Calculated properties

1. NaNbO3 (space group Pna2_1, No. 33): CHGNet 0.3.0 (machine-learned potential) mean atomic volume 12.6 Å^3/atom; vs measured: NaNbO3 (Pbcm): volume 11.88 Å³/atom (diffraction)
2. MgZn3O4 (space group Pc): MACE-MPA-0 (machine-learned potential) mean atomic volume 12.4 Å^3/atom
3. PtNiGeSi (space group P2_1/m, No. 11), +1% axial strain in the [100] direction: DFT (PBE) mean atomic volume 14.7 Å^3/atom
4. Sn5Ge6Si3 (space group R3m, No. 160): GFN1-xTB (tight binding) mean atomic volume 26.7 Å^3/atom